Computed values

DFT (LDA) run on MgAlB₄(100) surface in Immm, 9.1 Å slab finished: workfunction = 4.85 eV
PBE+D3(BJ) run on B₅N₂P₃(010) surface in Imm2, 7.4 Å slab finished: workfunction = 5.54 eV
DFT-PBE run on HfWN₂ in P6̄ finished: volume per atom = 11.7 Å³ per atom
MACE-MPA-0 (machine-learned potential) run on CoPdNi in P3m1 finished: lowest q = 0 optical phonon frequency ν_opt (minus sign if imaginary) = 98.94 cm-1
PET-OMat-S (machine-learned potential) run on Mn2SiGe in P21 (remark: without LO-TO splitting) finished: maximum zone-center phonon frequency (no LO-TO splitting) = 403 cm-1
HSE06+D3(BJ) run on InGa₂As₂Sb(112̄0) surface in P3m1, 4.3 Å slab finished: ionization energy = 5.52 eV
SevenNet-l3i5 (machine-learned potential) run on germanium carbide in P3m1, point defect B_C (site 4 of 5), site fraction 1/20 finished: substitutional energy = 0.21 eV
DFT-r2SCAN run on rock salt tantalum(IV) carbide in Fm3̄m finished: volume per atom = 11.1 Å³ per atom [expt.: volume = 11.04 Å³/atom (diffraction)]
DFT-PBEsol run on BeZnSnGeP₄(100) surface in I4̄, 8.1 Å slab finished: calculated direct gap E_g,dir = 0.813 eV
DFT-PBE run on MnZnTe₂(101̄0) surface in P3̄m1, 3.6 Å slab finished: average nearest-neighbour interatomic distance = 2.811 Å, slab thickness between the outermost nuclei = 2.043 Å, smallest interatomic separation = 2.790 Å
GW (G0W0@PBEsol) run on NaLiSe₂ in P3m1 finished: calculated band gap = 1.14 eV
DFT-PBEsol run on HfZrTi₆Si₈ in Cmmm finished: average distance from Zr to its 12 nearest neighbors = 2.807 Å
DFT-r2SCAN run on Ge₄SSe₃ in Pm finished: calculated maximum gap around the Fermi energy = 1.138 eV, calculated E_LUMO − E_HOMO = 1.138 eV [expt.: GeS0.25Se0.75 (alloy, Pnma): band gap = 1.27 eV (nanostructure, diffuse reflectance)]
LAK run on Cu₃Se₂ in Cm, point defect Zn_Cu (7-fold site), site fraction 1/18 finished: electronic density of states near the Fermi level (within about 0.4 eV) = 0.538 states/eV per atom
MACE-MPA-0 (machine-learned potential) run on CeTe in Pm-3m, (110) surface, 8.0 Å film finished: surface energy γ = 0.56 J/m²
DFT-r2SCAN run on V₂CoNiSi₂ in P4̄m2, point defect Nb_V, site fraction 1/8 (remark: doubtful) finished: electronic density of states near the Fermi level (within about 0.4 eV) = 0.493 states/eV per atom, electron spin polarization in an energy window around E_F = 75.99 %
PBE+D3 run on tripotassium phosphide(0001) surface in P6₃/mmc, 20.3 Å slab finished: calculated band gap = 0.24 eV
r²SCAN+D3(BJ) run on epsilon-gallium monotelluride finished: volume per atom = 30.4 Å³ per atom [expt.: GaTe (C2/m): volume = 29.94 Å³/atom (diffraction)]
DFT-r2SCAN run on CoCu₂(100) surface in I4/mmm, 3.7 Å slab finished: electronic density of states near the Fermi level (within about 0.2 eV) = 0.439 states/eV per atom, electron spin polarization in an energy window around E_F = -33.12 %, maximum local spin moment = 1.987 Bohr magnetons
HSE06@PBE run on monoclinic hafnium(IV) oxide(010) surface, 10.4 Å slab finished: ionization energy = 4.89 eV
DFT-PBEsol run on TaW6 in C2/m, (001) surface, 21.1 Å film finished: calculated band gap = 0.00 eV
DFT-PBEsol run on BaCo₂As₂(101) surface in I4/mmm, 7.3 Å slab finished: electronic density of states near the Fermi level (within about 0.2 eV) = 0.585 states/eV per atom
DFT-PBEsol run on Be₂Mn(101̄0) surface in P6₃/mmc, 10.7 Å slab (remark: doubtful) finished: average nearest-neighbour interatomic distance = 2.109 Å, slab thickness between the outermost nuclei = 9.711 Å, smallest interatomic separation = 1.949 Å
DFT (LDA) run on zinc blende aluminum monophosphide, point defect Zn_Al, site fraction 1/16 (remark: doubtful: it includes the strain energy of another functional's geometry) finished: substitutional energy = 1.64 eV